First-principles data

hybrid DFT (HSE06) gives Au₄P₂S₆ (C2) a calculated smallest valence-to-conduction band separation at the same k-point of 1.81 eV.
DFT (PBE) gives MgLiN (Pnma) an enthalpy of formation of -0.63 eV per atom.
DFT (r2SCAN) predicts that CuRaBS₃ (C2/m) has an enthalpy of formation of -1.09 eV per atom.
DFT (r2SCAN) gives MgGd₃N (Pm-3m) an incompressibility of 73 GPa.
hybrid DFT (HSE06) gives alpha-Ga4GeO8 (C2/m) a calculated smallest valence-to-conduction band separation at the same k-point of 4.27 eV.
DFT (r2SCAN) gives Cu₄Zr₃Si₄ (Immm) a volumetric mass density of 6.51 g cm⁻³, an energy above the lowest-energy combination of other phases of -6 meV atom⁻¹, a cohesive energy per atom of 5.28 eV per atom and an electronic density of states at the Fermi level N(E_F) of 0.44 per eV per atom.
hybrid DFT (HSE06) predicts that T′-CuNd₂O₄ (I4/mmm) (remark: 4f levels left out) has a calculated smallest valence-to-conduction band separation at the same k-point of 2.78 eV.
DFT (r2SCAN) gives CaCO3 (R3m) a volume per atom of 11.3 Å³ per atom. Measurements on CaCO3 (R-3c) find a volume of 12.27 Å³/atom (diffraction).